| Crystal | Symmetry | Case | Method | Remark | Result | expt. |
|---|---|---|---|---|---|---|
| rock salt SrTe | - | - | SCAN | - | isotropic modulus of rigidity 23.4 GPa; E_iso 58.1 GPa; ν (polycrystalline) 0.241; c11 88.2 GPa; c12 11.9 GPa; c13 11.9 GPa | - |
| Ni3B | Pnma, no. 62 | - | r2SCANh | - | volume per atom 9 Å³ per atom | volume 9.48 Å³/atom (293 K, diffraction) |
| Th3Si2 | P4/mbm | - | vdW-DF3-opt2 | - | net spin moment 0.0 μB per atom | - |
| c-BAs | - | on the r2SCAN structure | HLE17 | - | calculated energy gap 1.9 eV | band gap 1.8 eV (approximate value) |
| 2H-WSe2 | - | - | BLYP | it relaxed far from the starting structure | a-axis lattice constant 3.409 angstrom; cell parameter along the c axis 25.776 angstrom | a = 3.3 Å |
| CoP2 | P21/c, no. 14 | - | PBE0 | - | a-axis lattice constant 5.496 angstrom; unit-cell parameter b 5.508 angstrom; cell parameter along the c axis 5.555 angstrom; interaxial angle β 115.63 degrees | a = 5.55, b = 5.54, c = 5.61 Å (powder, on the paper's own axes) |
| w-AlN | - | - | DFT-HSE06 | - | ε_inf 4.14 | electronic permittivity 4.6 |
| Cs2Hg3S4 | Ibam, no. 72 | - | DFT-PBE | - | a-axis lattice constant 6.448 angstrom; unit-cell parameter b 11.980 angstrom; cell parameter along the c axis 14.652 angstrom | a = 6.278, b = 11.601, c = 14.431 Å (293 K, diffraction, on the paper's own axes) |
| RhPb | P6/mmm, no. 191 | - | DFT-PBE | - | a-axis lattice constant 5.754 angstrom; cell parameter along the c axis 4.522 angstrom | a = 5.678, c = 4.428 Å (CoSn type, X-ray diffraction) |
| spinel Sn3N4 | Fd-3m | - | DFT-PBE | - | enthalpy of formation 0.2 eV/atom | - |
| NaAsS2 | P21/c | - | DFT-HSE06 | - | enthalpy of formation -0.7 eV/atom | - |
| ZnSeO3 | Pbca | - | PET-OMATPES (a learned potential that was trained on r2SCAN), at its own relaxed structure and not DFT's | - | volume per atom 13 Å³ per atom | volume 13.40 Å³/atom (diffraction) |
| kosmochlor (NaCrSi2O6) | - | - | r2SCAN+rVV10 | - | incompressibility 135 GPa | bulk modulus 134 GPa (with a fitted pressure derivative of 2.0, by high-pressure x-ray diffraction, on a single crystal) |
| CaB6 | Pm-3m, no. 221 | - | rVV10 | - | volume per atom 10 Å³ per atom | volume 10.17 Å³/atom (diffraction) |
| SrGeO3 | Pm-3m, no. 221 | - | DFT-r2SCAN | - | volume per atom 11 Å³ per atom | SrGeO3 (C2/c): volume 15.91 Å³/atom (293 K, diffraction) |
| K3SmAs2S8 | C2/c | - | revPBE | - | a-axis lattice constant 10.813 angstrom; unit-cell parameter b 20.111 angstrom; cell parameter along the c axis 9.405 angstrom; interaxial angle β 118.88 degrees | - |
| Na3Li(SO4)2·6H2O | R3c, no. 161 | - | vdW-DF2 | - | incompressibility 33 GPa | - |
| BiMnO3 | C2/c, no. 15 | - | DFT-PBE | - | enthalpy of formation -1.4 eV/atom | - |
| NbBr5 | P-1, no. 2 | - | optB88-vdW | - | a-axis lattice constant 6.507 angstrom; unit-cell parameter b 7.093 angstrom; cell parameter along the c axis 9.658 angstrom; unit-cell parameter α 108.88 degrees; interaxial angle β 90.85 degrees; γ 116.23 degrees | - |
| chalcopyrite CdSnP2 | I-42d | on the r2SCAN+rVV10 structure | r2SCAN with spin-orbit coupling | by independent particles and with the shift to HSE06's gap, at long wavelengths | refractive index n 3.15; birefringence 0.0167 | refractive index 3.1 (chalcopyrite, at 1600 nm) |
| claudetite (As2O3) | - | on the r2SCAN+rVV10 structure | r2SCANh | - | calculated energy gap 4.9 eV | band gap 4.0 eV (monoclinic) |
| Na2Mg(CO3)2 | R-3, no. 148 | - | optB88-vdW, Reuss's bound, as under hydrostatic pressure | - | incompressibility 72 GPa | bulk modulus 71.1 GPa (single crystal, synchrotron single-crystal XRD in a diamond-anvil cell to 13.7 GPa) |
| tetragonal PtS | - | - | rev-vdW-DF2 | - | volume per atom 19 Å³ per atom | volume 18.36 Å³/atom (diffraction) |
| AlBr3 | P21/c, no. 14 | - | B3LYP | it relaxed far from the starting structure | enthalpy of formation -1.4 eV/atom | formation enthalpy -527 kJ/mol (298 K) |
| 211 MAX phase Cr2AlC | - | - | RPBE | - | enthalpy of formation -0.2 eV/atom | - |
| Bi3(TeO6)(BO3) | P63, no. 173 | - | r2SCAN+rVV10, corrected for spin-orbit coupling | - | enthalpy of formation -1.5 eV/atom | - |
| double perovskite Ba2CoWO6 | - | - | r2SCAN+rVV10 | - | enthalpy of formation -2.7 eV/atom | - |
| CsCl-type CsAu | Pm-3m | - | DFT-r2SCAN | - | a-axis lattice constant 4.284 angstrom | a = 4.262 Å (CsCl type) |
| C15 LuFe2 | Fd-3m | - | DFT-PBEsol | - | net spin moment 0.9 μB per atom | saturation moment per atom 0.95 μB (lower end of the range 2.85-3.00 quoted from two earlier measurements) |
| cotunnite-type CaH2 | Pnma | - | DFT-PBE | - | calculated Eg (direct) 3.71 eV | - |
| yellow-phase CsPbI3 | - | - | MS2 | - | a-axis lattice constant 10.645 angstrom; unit-cell parameter b 4.820 angstrom; cell parameter along the c axis 17.988 angstrom | a = 8.864, b = 12.484, c = 8.578 Å (295 K, diffraction, on the paper's own axes) |
| InBr3 | C2/m, no. 12 | - | DFT-PBEsol | - | a-axis lattice constant 6.767 angstrom; unit-cell parameter b 11.716 angstrom; cell parameter along the c axis 6.926 angstrom; interaxial angle β 107.95 degrees | a = 6.646, b = 11.641, c = 6.633 Å (diffraction, on the paper's own axes) |